Crystal; Space group; System; Theory; Remark; Result; expt.
Bi3Se4Br; C2/m; +0.8% uniaxial strain along [010]; GFN1-xTB (tight binding); -; "elastic strain energy 0.314 meV/atom; uniaxial normal stress (compression negative) 0.493 GPa"; -
Ba4Zr3SnO12; P4/mmm; -1% biaxial strain in the (001) plane; MACE-MPA-0 (machine-learned potential); without LO-TO splitting; highest-frequency Γ mode without LO–TO splitting 689 cm^-1; -
CdAuSi8; Cmmm; -; DFT-PBE; -; cell volume per atom 18 Å³/atom; -
AlGaO3; Cm; under uniaxial strain of +2% in the [010] direction; DFT-PBE; -; cell volume per atom 10 Å³/atom; -
anatase hafnium(IV) oxide; -; under biaxial strain of +0.5% in the (001) plane; DFT-r2SCAN; -; calculated direct band gap 5.251 eV; unstrained HfO2 (monoclinic, P21/c): smallest direct gap 5.61 eV (powder, 300 K, diffuse reflectance)
ordered Sc0.5Ga0.5N; P3m1; -; DFT (LDA); -; "stiffness matrix element C33 202.8 GPa; stiffness matrix element C44 54.74 GPa; polycrystalline Poisson's ratio ν (Hill average) 0.341; longitudinal wave speed cL in a polycrystal 7.215 km/s; transverse sound velocity vt of the polycrystalline aggregate 3.541 km/s; Debye temperature (elastic) 510.7 K"; -
VC; P-6m2; +2% biaxial strain in the (0001) plane; DFT-PBEsol; -; "unit cell dimension a 2.862 Å; lattice parameter c 2.628 Å; mass density 5.609 g/cm^3; average nearest-neighbor distance ⟨dNN⟩ 2.111 Å; minimum first-shell coordination distance d_min of C 2.111 Å; d_max from C to its first coordination shell 2.111 Å"; unstrained VC (cubic, Fm-3m): density 5.71 g/cm³ (theoretical (fully dense))
yttrium trichloride; P63/m; 3 GPa; DFT-PBEsol; -; cell volume per atom 22 Å³/atom; YCl3 (C2/m) at ambient pressure: volume 31.05 Å³/atom (diffraction)
cobalt sulfoantimonide; P213; under uniaxial strain of -1% in the [001] direction; PET-OMAD-S (machine-learned potential); -; cell volume per atom 16 Å³/atom; unstrained CoSbS (Pmn21): volume 17.15 Å³/atom (diffraction)
In3PAs2; P3m1; -; GFN1-xTB (tight binding); -; cell volume per atom 28 Å³/atom; -
NbTl3Se4; I-43m; under biaxial strain of +1% in the (110) plane; DFT-PBE; -; cell volume per atom 33 Å³/atom; -
chalcopyrite CuInSe2; I-42d; -3% uniaxial strain along [001]; DFT-r2SCAN; -; "elastic strain energy 2.616 meV/atom; uniaxial normal stress (compression negative) -1.092 GPa"; -